Relaxed structures from a DFT study of interstitial Mn in Sc2O3 (Ia-3)

They can include metastable forms and reference structures, such as a clean host or a free molecule. Learned potentials proposed many of the starting structures, and made any amorphous part.

A periodic cell (MnO48Sc32, charge +3, net moment 4 μB), relaxed in DD-RSH-CAM:
81
Lattice="0 0 -9.8336 0 9.8336 0 9.8336 0 0" pbc="T T T"
O 3.525 1.292 -8.892
O 6.278 3.653 -8.9
O 1.391 6.194 -8.88
O 8.357 8.579 -8.852
O 8.878 1.431 -8.553
O 3.917 8.436 -8.553
O 6.189 0.989 -8.45
O 0.946 3.529 -8.526
O 3.626 3.99 -8.459
O 6.034 6.51 -8.465
O 1.283 8.918 -8.468
O 8.48 6.052 -8.208
Sc 4.868 2.451 -7.729
Sc 0.216 7.379 -7.701
Sc 2.791 0.024 -7.386
Sc 7.712 0.204 -7.42
Sc 2.111 4.871 -7.353
Mn 7.367 7.364 -7.37
Sc 7.022 4.691 -7.319
Sc 0.033 2.443 -7.01
Sc 4.685 7.35 -7.039
O 6.255 8.676 -6.53
O 1.275 0.905 -6.281
O 8.546 3.906 -6.289
O 3.618 5.81 -6.271
O 8.701 8.219 -6.274
O 3.955 1.366 -6.213
O 5.857 3.464 -6.186
O 0.984 6.292 -6.186
O 6.378 6.149 -5.887
O 3.51 8.534 -5.859
O 8.457 1.242 -5.84
O 1.376 3.603 -5.848
Sc 0.014 0.008 -4.861
Sc 4.846 0.014 -4.886
Sc 2.445 2.098 -4.905
Sc 7.382 2.77 -4.868
Sc 0.005 4.89 -4.895
Sc 4.914 4.875 -4.888
Sc 2.451 6.999 -4.868
Sc 7.344 7.649 -4.693
O 6.271 1.268 -3.999
O 3.534 3.602 -3.964
O 1.366 8.52 -3.967
O 8.445 6.174 -3.901
O 0.921 1.352 -3.618
O 8.892 3.512 -3.608
O 3.982 6.273 -3.616
O 5.815 8.454 -3.65
O 3.608 0.919 -3.548
O 6.214 3.941 -3.514
O 1.293 5.841 -3.523
O 8.531 8.861 -3.521
Sc 4.902 2.446 -2.808
Sc 0.031 7.352 -2.79
Sc 7.007 0.039 -2.468
Sc 2.806 4.901 -2.458
Sc 7.728 4.856 -2.438
Sc 2.094 9.828 -2.447
Sc -0.001 2.448 -2.099
Sc 4.87 7.377 -2.115
O 8.52 0.954 -1.392
O 1.293 3.975 -1.357
O 6.205 5.867 -1.385
O 3.608 8.887 -1.383
O 5.842 1.382 -1.298
O 3.98 3.543 -1.288
O 8.919 6.274 -1.255
O 0.92 8.455 -1.289
O 6.29 8.555 -1.004
O 1.367 1.292 -0.941
O 8.464 3.627 -0.906
O 3.534 6.208 -0.939
Sc 7.39 7.08 -0.212
Sc 4.897 0.004 -0.011
Sc 9.82 0.019 -0.018
Sc 7.352 2.125 -0.037
Sc 2.456 2.797 -0.001
Sc 0.056 4.881 -0.02
Sc 4.886 4.887 -0.045
Sc 2.45 7.729 -0.037

A periodic cell (MnO48Sc32, charge +1, net moment 2 μB), relaxed in DD-RSH-CAM:
81
Lattice="0 0 -9.8336 0 9.8336 0 9.8336 0 0" pbc="T T T"
O 3.542 1.283 -8.903
O 6.284 3.59 -8.926
O 1.401 6.202 -8.896
O 8.394 8.52 -8.801
O 5.845 6.274 -8.58
O 3.964 8.441 -8.554
O 6.217 0.943 -8.458
O 8.909 1.398 -8.547
O 0.948 3.54 -8.539
O 3.625 3.962 -8.467
O 1.304 8.904 -8.473
O 8.504 5.922 -8.395
Sc 4.906 2.436 -7.745
Sc 0.118 7.39 -7.717
Sc 2.814 0.005 -7.385
Sc 7.754 0.118 -7.362
Sc 7.013 4.782 -7.403
Sc 2.121 4.895 -7.379
Mn 7.385 7.367 -7.382
Sc 0.03 2.465 -7.018
Sc 4.818 7.342 -7.047
O 6.265 8.811 -6.369
O 1.311 0.938 -6.297
O 8.551 3.958 -6.306
O 3.632 5.828 -6.291
O 3.987 1.359 -6.224
O 5.861 3.501 -6.216
O 0.971 6.292 -6.209
O 8.925 8.461 -6.184
O 6.376 6.214 -5.963
O 1.394 3.617 -5.861
O 3.535 8.531 -5.868
O 8.486 1.309 -5.839
Sc 2.473 2.097 -4.921
Sc 7.391 2.803 -4.91
Sc 0.012 4.91 -4.92
Sc 4.928 4.892 -4.925
Sc 2.468 7.011 -4.904
Sc 0.023 9.83 -4.906
Sc 4.922 9.825 -4.929
Sc 7.401 7.732 -4.817
O 6.31 1.28 -3.992
O 3.562 3.615 -3.996
O 8.463 6.203 -3.965
O 1.402 8.531 -3.964
O 3.642 0.923 -3.558
O 0.965 1.382 -3.618
O 8.905 3.527 -3.624
O 3.995 6.282 -3.639
O 5.858 8.454 -3.634
O 6.226 3.964 -3.549
O 1.308 5.85 -3.537
O 8.557 8.887 -3.505
Sc 4.925 2.445 -2.825
Sc 0.027 7.368 -2.804
Sc 2.117 0.001 -2.464
Sc 7.026 0.007 -2.46
Sc 2.817 4.898 -2.467
Sc 7.744 4.893 -2.47
Sc 0.011 2.453 -2.106
Sc 4.908 7.366 -2.126
O 8.543 0.936 -1.38
O 1.293 3.977 -1.372
O 6.212 5.846 -1.426
O 3.627 8.884 -1.394
O 5.863 1.373 -1.305
O 3.971 3.519 -1.313
O 8.911 6.279 -1.296
O 0.942 8.45 -1.29
O 3.534 6.201 -0.968
O 6.307 8.53 -0.966
O 1.374 1.285 -0.934
O 8.459 3.619 -0.938
Sc 7.368 7.002 -0.113
Sc 0.008 0.008 -0.007
Sc 7.379 2.097 -0.019
Sc 2.462 2.803 -0.01
Sc 0.013 4.909 -0.001
Sc 4.913 4.904 -0.022
Sc 2.469 7.721 -0.026
Sc 4.923 9.822 -0.01

A periodic cell (MnO48Sc32, charge +1, net moment 4 μB), relaxed in DD-RSH-CAM with forces of up to 0.12 eV/Å left:
81
Lattice="0 0 -9.8336 0 9.8336 0 9.8336 0 0" pbc="T T T"
Sc 0.019 4.908 -9.83
O 3.541 1.287 -8.904
O 6.284 3.59 -8.926
O 1.42 6.2 -8.898
O 8.417 8.539 -8.861
O 5.905 6.299 -8.565
O 3.97 8.444 -8.554
O 6.218 0.949 -8.453
O 8.9 1.41 -8.543
O 0.959 3.531 -8.539
O 3.634 3.971 -8.465
O 1.31 8.908 -8.474
O 8.534 5.869 -8.445
Sc 4.89 2.436 -7.746
Sc 0.123 7.38 -7.731
Sc 2.813 0.004 -7.385
Sc 7.748 0.166 -7.354
Sc 7.021 4.734 -7.41
Sc 2.123 4.896 -7.378
Mn 7.385 7.366 -7.382
Sc 0.045 2.463 -7.017
Sc 4.812 7.353 -7.033
O 1.302 0.928 -6.299
O 8.551 3.951 -6.31
O 3.626 5.825 -6.29
O 6.235 8.864 -6.319
O 3.977 1.369 -6.225
O 5.869 3.49 -6.221
O 0.966 6.289 -6.211
O 8.864 8.434 -6.199
O 1.395 3.613 -5.86
O 6.352 6.194 -5.903
O 3.515 8.533 -5.866
O 8.485 1.31 -5.837
Sc 2.47 2.093 -4.916
Sc 7.39 2.801 -4.897
Sc 0.016 4.91 -4.921
Sc 4.933 4.904 -4.919
Sc 2.464 7.007 -4.908
Sc 0.02 9.82 -4.909
Sc 4.916 9.825 -4.934
Sc 7.379 7.739 -4.772
O 6.308 1.284 -3.986
O 3.554 3.612 -3.988
O 8.466 6.202 -3.963
O 1.39 8.528 -3.972
O 0.954 1.371 -3.622
O 8.908 3.526 -3.628
O 3.993 6.288 -3.636
O 5.848 8.46 -3.616
O 3.631 0.931 -3.546
O 6.227 3.959 -3.546
O 1.309 5.847 -3.542
O 8.554 8.887 -3.498
Sc 4.919 2.448 -2.824
Sc 0.035 7.361 -2.81
Sc 7.021 0.017 -2.454
Sc 2.823 4.901 -2.469
Sc 7.748 4.882 -2.476
Sc 2.113 9.832 -2.461
Sc 0.016 2.451 -2.107
Sc 4.901 7.372 -2.12
O 8.542 0.941 -1.384
O 1.305 3.969 -1.384
O 6.215 5.846 -1.432
O 3.626 8.886 -1.388
O 5.861 1.374 -1.302
O 3.982 3.529 -1.308
O 8.921 6.273 -1.314
O 0.943 8.446 -1.295
O 3.545 6.205 -0.958
O 6.303 8.531 -0.967
O 1.382 1.288 -0.942
O 8.461 3.616 -0.944
Sc 7.39 6.994 -0.158
Sc 7.379 2.099 -0.033
Sc 2.466 2.807 -0.014
Sc 4.916 4.914 -0.022
Sc 2.472 7.726 -0.023
Sc 0.002 9.829 -0.011
Sc 4.92 9.823 -0.009

A periodic cell (MnO48Sc32, charge +1, net moment 4 μB), relaxed in DD-RSH-CAM:
81
Lattice="0 0 -9.8336 0 9.8336 0 9.8336 0 0" pbc="T T T"
Sc 4.918 0 -9.827
Sc 0.014 4.906 -9.827
O 3.535 1.297 -8.896
O 6.28 3.615 -8.917
O 1.427 6.204 -8.896
O 8.435 8.526 -8.875
O 6.205 0.957 -8.451
O 8.895 1.41 -8.542
O 0.952 3.536 -8.534
O 3.63 3.982 -8.456
O 5.893 6.344 -8.548
O 3.955 8.454 -8.535
O 1.307 8.913 -8.472
O 8.558 5.896 -8.44
Sc 4.9 2.453 -7.733
Sc 0.153 7.381 -7.749
Sc 2.8 0.025 -7.379
Sc 7.724 0.112 -7.361
Sc 7.024 4.802 -7.389
Sc 2.116 4.889 -7.37
Mn 7.375 7.374 -7.374
Sc 0.016 2.462 -7.015
Sc 4.763 7.367 -7
O 1.286 0.933 -6.294
O 8.544 3.957 -6.298
O 3.609 5.835 -6.278
O 6.191 8.852 -6.308
O 3.964 1.378 -6.215
O 5.855 3.505 -6.207
O 0.961 6.294 -6.213
O 8.856 8.404 -6.201
O 1.381 3.617 -5.853
O 6.314 6.222 -5.874
O 3.489 8.544 -5.854
O 8.469 1.3 -5.833
Sc 4.901 0.009 -4.921
Sc 2.457 2.102 -4.91
Sc 7.377 2.8 -4.904
Sc 4.925 4.905 -4.914
Sc 9.832 4.914 -4.922
Sc 2.446 7.011 -4.89
Sc 0.002 9.826 -4.91
Sc 7.347 7.737 -4.742
O 6.292 1.29 -3.977
O 3.54 3.621 -3.975
O 8.446 6.209 -3.957
O 1.376 8.532 -3.967
O 0.936 1.372 -3.622
O 8.898 3.53 -3.624
O 3.978 6.296 -3.624
O 5.833 8.476 -3.598
O 3.618 0.941 -3.537
O 6.216 3.965 -3.538
O 1.293 5.85 -3.535
O 8.534 8.889 -3.498
Sc 4.909 2.459 -2.813
Sc 0.026 7.37 -2.807
Sc 2.101 0.006 -2.458
Sc 2.815 4.908 -2.458
Sc 7.739 4.88 -2.474
Sc 7.011 0.035 -2.441
Sc 0.007 2.455 -2.102
Sc 4.889 7.379 -2.109
O 8.533 0.949 -1.377
O 1.298 3.973 -1.378
O 6.215 5.859 -1.418
O 3.622 8.899 -1.38
O 5.851 1.384 -1.291
O 3.98 3.543 -1.293
O 8.916 6.272 -1.318
O 0.938 8.452 -1.291
O 6.304 8.538 -0.958
O 1.377 1.294 -0.94
O 8.457 3.624 -0.938
O 3.541 6.216 -0.949
Sc 7.402 7.01 -0.174
Sc 9.824 0.01 -0.002
Sc 7.373 2.114 -0.011
Sc 2.459 2.812 -0.006
Sc 4.915 4.922 -0.005
Sc 2.471 7.737 -0.026

A periodic cell (MnO48Sc32, net moment 1 μB), relaxed in DD-RSH-CAM:
81
Lattice="0 0 -9.8336 0 9.8336 0 9.8336 0 0" pbc="T T T"
Sc 9.821 4.928 -9.83
Sc 0.002 9.831 -9.82
Sc 4.931 9.811 -9.82
O 3.535 1.289 -8.894
O 6.282 3.586 -8.917
O 1.385 6.203 -8.887
O 8.447 8.521 -8.818
O 5.812 6.215 -8.556
O 3.939 8.45 -8.551
O 6.208 0.959 -8.451
O 8.898 1.401 -8.544
O 0.933 3.544 -8.536
O 3.612 3.958 -8.459
O 1.303 8.912 -8.456
O 8.483 5.904 -8.45
Sc 4.904 2.446 -7.737
Sc 0.065 7.371 -7.693
Sc 2.802 0.01 -7.377
Sc 7.74 0.091 -7.374
Sc 7.009 4.823 -7.375
Sc 2.114 4.904 -7.373
Mn 7.375 7.374 -7.374
Sc 4.851 7.376 -7.055
Sc 0.012 2.469 -7.012
O 1.304 0.956 -6.29
O 8.541 3.955 -6.298
O 3.613 5.835 -6.293
O 6.266 8.844 -6.299
O 3.983 1.371 -6.214
O 5.852 3.513 -6.204
O 0.977 6.298 -6.198
O 8.938 8.534 -6.193
O 1.381 3.626 -5.855
O 6.302 6.227 -5.931
O 3.531 8.545 -5.862
O 8.468 1.328 -5.832
Sc 0.009 0.018 -4.904
Sc 2.468 2.108 -4.915
Sc 7.379 2.81 -4.902
Sc 4.914 4.917 -4.929
Sc 9.819 4.936 -4.929
Sc 2.466 7.022 -4.908
Sc 7.423 7.726 -4.856
Sc 4.928 9.82 -4.919
O 6.301 1.289 -3.978
O 3.547 3.623 -3.986
O 1.398 8.545 -3.959
O 8.458 6.208 -3.94
O 0.961 1.399 -3.609
O 8.893 3.537 -3.617
O 3.977 6.29 -3.632
O 5.849 8.452 -3.618
O 3.634 0.934 -3.545
O 6.213 3.977 -3.539
O 1.298 5.861 -3.532
O 8.558 8.895 -3.505
Sc 4.917 2.453 -2.817
Sc 0.017 7.377 -2.792
Sc 2.112 0.008 -2.455
Sc 7.018 0.002 -2.461
Sc 2.803 4.907 -2.461
Sc 7.732 4.913 -2.454
Sc 0 2.461 -2.098
Sc 4.899 7.371 -2.123
O 8.537 0.938 -1.376
O 1.281 3.98 -1.37
O 6.191 5.853 -1.411
O 3.618 8.887 -1.383
O 5.856 1.377 -1.298
O 3.955 3.517 -1.307
O 8.901 6.296 -1.297
O 0.94 8.458 -1.283
O 3.518 6.202 -0.957
O 6.292 8.54 -0.975
O 1.369 1.292 -0.929
O 8.448 3.625 -0.937
Sc 7.326 7.022 -0.06
Sc 7.371 2.104 -0.014
Sc 2.448 2.807 -0.001
Sc 4.908 4.897 -0.011
Sc 2.451 7.726 -0.008

A periodic cell (MnO48Sc32, net moment 3 μB), relaxed in DD-RSH-CAM:
81
Lattice="0 0 -9.8336 0 9.8336 0 9.8336 0 0" pbc="T T T"
Sc 9.817 0.004 -9.826
Sc 0.004 4.924 -9.817
O 3.53 1.299 -8.897
O 6.274 3.601 -8.925
O 1.428 6.206 -8.894
O 8.439 8.55 -8.868
O 6.202 0.956 -8.461
O 8.895 1.428 -8.542
O 0.95 3.538 -8.531
O 3.624 3.978 -8.456
O 5.874 6.301 -8.55
O 3.961 8.458 -8.546
O 1.313 8.923 -8.474
O 8.549 5.878 -8.44
Sc 4.898 2.448 -7.739
Sc 0.118 7.392 -7.731
Sc 2.804 0.018 -7.378
Sc 7.736 0.113 -7.354
Sc 7.013 4.802 -7.395
Sc 2.112 4.896 -7.371
Mn 7.375 7.374 -7.374
Sc 0.018 2.467 -7.009
Sc 4.798 7.356 -7.018
O 1.292 0.937 -6.293
O 8.547 3.959 -6.288
O 3.603 5.825 -6.275
O 6.201 8.87 -6.309
O 3.966 1.377 -6.218
O 5.854 3.486 -6.206
O 0.955 6.29 -6.203
O 8.876 8.447 -6.199
O 1.386 3.615 -5.852
O 6.311 6.198 -5.881
O 3.488 8.542 -5.855
O 8.476 1.314 -5.824
Sc 2.457 2.097 -4.909
Sc 7.379 2.805 -4.9
Sc 0.002 4.913 -4.915
Sc 4.932 4.911 -4.923
Sc 2.451 7.01 -4.897
Sc 4.912 9.824 -4.932
Sc 9.826 9.816 -4.912
Sc 7.356 7.731 -4.799
O 6.296 1.29 -3.977
O 3.539 3.617 -3.976
O 8.46 6.203 -3.959
O 1.38 8.531 -3.964
O 0.943 1.379 -3.615
O 8.898 3.53 -3.616
O 3.98 6.295 -3.625
O 5.826 8.472 -3.604
O 3.619 0.94 -3.538
O 6.219 3.965 -3.537
O 1.301 5.852 -3.53
O 8.543 8.894 -3.488
Sc 4.911 2.455 -2.819
Sc 0.018 7.371 -2.804
Sc 2.098 0.005 -2.458
Sc 7.01 0.019 -2.451
Sc 2.818 4.91 -2.458
Sc 7.739 4.895 -2.464
Sc 0.005 2.459 -2.097
Sc 4.898 7.378 -2.111
O 8.53 0.95 -1.379
O 1.297 3.974 -1.377
O 6.207 5.854 -1.428
O 3.615 8.896 -1.385
O 5.852 1.384 -1.299
O 3.973 3.536 -1.3
O 8.923 6.276 -1.312
O 0.936 8.453 -1.29
O 3.535 6.217 -0.951
O 6.29 8.545 -0.956
O 1.376 1.298 -0.939
O 8.453 3.625 -0.938
Sc 7.393 7.017 -0.116
Sc 4.914 0.001 -0.001
Sc 7.37 2.109 -0.016
Sc 2.459 2.818 -0.006
Sc 4.923 4.932 -0.003
Sc 2.465 7.738 -0.019

A periodic cell (MnO48Sc32, charge +2, net moment 1 μB), relaxed in DD-RSH-CAM:
81
Lattice="0 0 -9.8336 0 9.8336 0 9.8336 0 0" pbc="T T T"
Sc 2.45 2.803 -9.831
Sc 0.018 4.895 -9.828
O 3.523 1.289 -8.891
O 6.275 3.625 -8.908
O 1.395 6.196 -8.883
O 8.326 8.507 -8.777
O 8.881 1.391 -8.538
O 0.941 3.529 -8.525
O 3.622 3.98 -8.456
O 5.96 6.405 -8.513
O 3.932 8.438 -8.542
O 1.273 8.901 -8.462
O 6.195 0.965 -8.445
O 8.509 5.957 -8.329
Sc 4.883 2.447 -7.729
Sc 0.143 7.367 -7.712
Sc 2.79 0.012 -7.378
Sc 7.709 0.14 -7.366
Sc 7.025 4.755 -7.374
Sc 2.111 4.882 -7.362
Mn 7.368 7.364 -7.37
Sc 0.019 2.449 -7.01
Sc 4.758 7.36 -7.027
O 6.225 8.771 -6.41
O 1.279 0.915 -6.283
O 8.539 3.93 -6.295
O 3.628 5.826 -6.277
O 3.96 1.366 -6.214
O 5.854 3.504 -6.201
O 0.968 6.29 -6.197
O 8.775 8.324 -6.227
O 6.408 6.222 -5.962
O 3.506 8.533 -5.857
O 8.46 1.27 -5.832
O 1.378 3.606 -5.848
Sc 4.884 0 -4.911
Sc 2.451 2.092 -4.908
Sc 7.374 2.787 -4.889
Sc 4.909 4.88 -4.901
Sc 9.831 4.901 -4.906
Sc 2.451 7.004 -4.884
Sc 0.003 9.823 -4.885
Sc 7.364 7.706 -4.759
O 6.282 1.276 -3.985
O 3.545 3.613 -3.978
O 1.371 8.52 -3.963
O 8.442 6.192 -3.935
O 0.925 1.355 -3.618
O 8.889 3.519 -3.612
O 3.983 6.277 -3.624
O 5.83 8.458 -3.63
O 3.616 0.922 -3.546
O 6.211 3.958 -3.534
O 1.292 5.843 -3.525
O 8.536 8.877 -3.508
Sc 4.906 2.447 -2.809
Sc 0.016 7.356 -2.792
Sc 7.007 0.016 -2.451
Sc 2.806 4.901 -2.453
Sc 7.727 4.878 -2.454
Sc 2.095 9.827 -2.453
Sc 9.828 2.448 -2.096
Sc 4.885 7.372 -2.113
O 8.523 0.937 -1.372
O 1.285 3.973 -1.359
O 6.199 5.851 -1.398
O 3.609 8.886 -1.381
O 5.845 1.376 -1.293
O 3.977 3.54 -1.287
O 8.905 6.27 -1.276
O 0.918 8.451 -1.281
O 6.292 8.536 -0.971
O 1.357 1.282 -0.927
O 8.453 3.619 -0.92
O 3.531 6.207 -0.943
Sc 7.371 7.022 -0.146
Sc 9.826 0.015 -0.005
Sc 7.36 2.107 -0.016
Sc 4.898 4.906 -0.02
Sc 2.451 7.724 -0.022
Sc 4.903 9.827 0.001

A periodic cell (MnO48Sc32, charge +2, net moment 5 μB), relaxed in DD-RSH-CAM with forces of up to 0.13 eV/Å left:
81
Lattice="0 0 -9.8336 0 9.8336 0 9.8336 0 0" pbc="T T T"
Sc 2.452 2.806 -9.831
Sc 0.01 4.895 -9.817
Sc 4.907 9.824 -9.83
O 3.527 1.284 -8.895
O 6.274 3.61 -8.908
O 1.413 6.202 -8.878
O 8.374 8.532 -8.823
O 8.876 1.409 -8.531
O 0.945 3.528 -8.522
O 3.624 3.978 -8.452
O 5.914 6.358 -8.538
O 3.934 8.438 -8.537
O 1.288 8.903 -8.463
O 6.201 0.964 -8.443
O 8.536 5.911 -8.376
Sc 4.872 2.44 -7.734
Sc 0.187 7.375 -7.72
Sc 2.788 0.021 -7.379
Sc 7.718 0.183 -7.358
Sc 7.017 4.712 -7.381
Sc 2.113 4.874 -7.36
Mn 7.367 7.364 -7.37
Sc 0.029 2.455 -7.005
Sc 4.714 7.353 -7.019
O 6.199 8.817 -6.363
O 1.277 0.917 -6.287
O 8.534 3.931 -6.296
O 3.614 5.825 -6.276
O 3.956 1.366 -6.217
O 5.859 3.486 -6.208
O 0.967 6.291 -6.202
O 8.82 8.37 -6.201
O 6.361 6.196 -5.916
O 3.488 8.526 -5.861
O 8.461 1.285 -5.831
O 1.374 3.61 -5.844
Sc 4.891 0 -4.922
Sc 2.449 2.088 -4.908
Sc 7.377 2.786 -4.879
Sc 4.92 4.888 -4.901
Sc 9.827 4.904 -4.909
Sc 2.443 7 -4.874
Sc 0.003 9.812 -4.894
Sc 7.356 7.714 -4.716
O 6.285 1.274 -3.983
O 3.539 3.611 -3.979
O 1.37 8.517 -3.958
O 8.441 6.197 -3.936
O 0.925 1.359 -3.616
O 8.893 3.523 -3.615
O 3.981 6.282 -3.626
O 5.829 8.458 -3.616
O 3.614 0.922 -3.541
O 6.214 3.953 -3.534
O 1.288 5.838 -3.529
O 8.529 8.873 -3.491
Sc 4.906 2.446 -2.812
Sc 0.025 7.355 -2.791
Sc 2.81 4.901 -2.454
Sc 7.731 4.869 -2.46
Sc 2.092 9.827 -2.452
Sc 7.003 0.026 -2.445
Sc 9.829 2.449 -2.093
Sc 4.877 7.373 -2.115
O 8.52 0.941 -1.372
O 1.287 3.973 -1.364
O 6.206 5.856 -1.415
O 3.613 8.89 -1.377
O 5.841 1.372 -1.29
O 3.976 3.536 -1.289
O 8.906 6.27 -1.29
O 0.92 8.447 -1.279
O 6.293 8.531 -0.97
O 1.362 1.284 -0.927
O 8.45 3.621 -0.922
O 3.531 6.211 -0.947
Sc 7.378 7.014 -0.19
Sc 9.815 0.006 -0.005
Sc 7.358 2.109 -0.026
Sc 4.898 4.916 -0.012
Sc 2.458 7.728 -0.032

A periodic cell (MnO48Sc32, charge -1, net moment 4 μB), relaxed in HSE06:
81
Lattice="0 0 -9.8336 0 9.8336 0 9.8336 0 0" pbc="T T T"
O 1.362 6.194 -8.951
O 3.566 1.318 -8.943
O 6.28 3.623 -8.916
O 8.445 8.498 -8.921
O 8.862 1.418 -8.582
O 0.929 3.534 -8.574
O 5.843 6.296 -8.551
O 6.211 0.935 -8.456
O 3.613 3.98 -8.462
O 8.486 5.757 -8.52
O 4.009 8.437 -8.545
O 1.317 8.988 -8.549
Sc 4.921 2.462 -7.758
Sc 9.775 7.175 -7.839
Sc 2.087 4.898 -7.378
Sc 6.98 4.9 -7.383
Sc 7.735 9.811 -7.371
Sc 2.984 9.803 -7.349
Sc 9.808 2.485 -7.062
Sc 4.929 7.375 -7.004
Mn 0.602 9.237 -6.641
O 1.404 1.135 -6.449
O 8.505 3.985 -6.315
O 3.559 5.908 -6.336
O 0.798 6.162 -6.287
O 6.225 8.899 -6.299
O 4.058 1.398 -6.208
O 5.819 3.553 -6.231
O 8.776 8.315 -6.232
O 8.388 1.335 -5.865
O 1.388 3.64 -5.857
O 6.271 6.2 -5.865
O 3.689 8.556 -5.787
Sc 2.259 7.237 -5.14
Sc 4.975 0.019 -4.902
Sc 2.496 2.132 -4.949
Sc 7.332 2.853 -4.929
Sc 9.827 4.892 -4.91
Sc 4.845 4.967 -4.92
Sc 7.345 7.683 -4.899
Sc 9.571 0.258 -4.523
O 3.521 3.644 -3.994
O 8.417 6.166 -3.976
O 6.331 1.318 -3.948
O 1.324 8.63 -3.874
O 1.05 1.525 -3.595
O 8.857 3.507 -3.63
O 1.279 5.896 -3.584
O 4.012 6.29 -3.603
O 5.838 8.462 -3.608
O 3.657 0.96 -3.526
O 6.175 4 -3.547
O 8.445 8.778 -3.426
Sc 4.91 2.482 -2.814
Sc 0.004 7.36 -2.804
Sc 2.139 0.024 -2.45
Sc 7.7 4.912 -2.48
Sc 2.799 4.968 -2.515
Sc 6.986 0.001 -2.435
Sc 9.816 2.471 -2.105
Sc 4.888 7.369 -2.128
O 8.525 0.944 -1.405
O 1.28 3.989 -1.424
O 6.189 5.854 -1.398
O 3.621 8.902 -1.382
O 5.836 1.397 -1.288
O 3.959 3.55 -1.313
O 8.876 6.288 -1.304
O 0.931 8.435 -1.28
O 8.422 3.618 -0.962
O 1.368 1.304 -0.945
O 3.506 6.224 -0.942
O 6.287 8.539 -0.932
Sc 9.82 4.876 -0.062
Sc 4.922 0.008 -0.004
Sc 7.359 2.106 -0.006
Sc 2.457 2.81 -0.019
Sc 4.885 4.928 -0.017
Sc 7.343 7.004 -0.032
Sc 2.448 7.752 -0.007
Sc 9.814 9.83 -0.029

A periodic cell (MnO48Sc32, charge -1, net moment 2 μB), relaxed in HSE06 with forces of up to 0.11 eV/Å left:
81
Lattice="0 0 -9.8336 0 9.8336 0 9.8336 0 0" pbc="T T T"
O 3.564 1.312 -8.946
O 6.283 3.618 -8.914
O 1.398 6.177 -8.949
O 8.439 8.513 -8.913
O 8.882 1.394 -8.554
O 0.924 3.529 -8.576
O 5.835 6.295 -8.555
O 4.009 8.431 -8.563
O 6.214 0.932 -8.456
O 3.616 3.976 -8.465
O 8.477 5.755 -8.53
O 1.315 8.946 -8.496
Sc 4.92 2.467 -7.752
Sc 9.815 7.227 -7.82
Sc 2.095 4.896 -7.384
Sc 6.989 4.917 -7.389
Sc 2.946 9.813 -7.369
Sc 7.711 9.809 -7.38
Sc 9.816 2.499 -7.059
Sc 4.924 7.375 -7.016
Mn 0.547 9.276 -6.606
O 1.432 1.134 -6.466
O 8.516 3.985 -6.314
O 3.571 5.906 -6.341
O 0.858 6.187 -6.266
O 6.217 8.896 -6.309
O 4.063 1.395 -6.213
O 5.828 3.555 -6.228
O 8.784 8.315 -6.2
O 8.402 1.323 -5.875
O 1.384 3.637 -5.863
O 6.268 6.201 -5.861
O 3.648 8.553 -5.813
Sc 2.295 7.182 -5.081
Sc 2.499 2.128 -4.959
Sc 4.956 0.014 -4.908
Sc 7.338 2.848 -4.92
Sc 9.829 4.901 -4.919
Sc 4.854 4.963 -4.929
Sc 7.347 7.681 -4.902
Sc 9.519 0.288 -4.483
O 6.307 1.32 -3.967
O 3.522 3.645 -3.998
O 8.424 6.17 -3.982
O 1.309 8.632 -3.913
O 1.053 1.519 -3.601
O 8.864 3.531 -3.633
O 1.283 5.902 -3.582
O 3.977 6.314 -3.63
O 5.832 8.463 -3.618
O 3.65 0.953 -3.53
O 6.177 4.003 -3.545
O 8.439 8.767 -3.408
Sc 4.906 2.479 -2.822
Sc 0 7.362 -2.807
Sc 2.129 0.02 -2.458
Sc 7.707 4.915 -2.478
Sc 2.794 4.957 -2.511
Sc 6.991 0.018 -2.442
Sc 9.797 2.452 -2.114
Sc 4.891 7.377 -2.131
O 8.519 0.93 -1.355
O 1.279 3.985 -1.426
O 6.192 5.858 -1.402
O 3.62 8.903 -1.394
O 5.84 1.409 -1.293
O 3.957 3.548 -1.318
O 8.881 6.291 -1.309
O 0.934 8.437 -1.28
O 8.421 3.615 -0.961
O 3.515 6.217 -0.958
O 1.367 1.294 -0.943
O 6.287 8.539 -0.938
Sc 9.822 4.891 -0.053
Sc 4.922 0.001 -0.017
Sc 7.366 2.104 0
Sc 2.453 2.809 -0.024
Sc 4.89 4.923 -0.02
Sc 7.352 7.007 -0.023
Sc 2.455 7.737 -0.01
Sc 9.813 9.825 -0.022
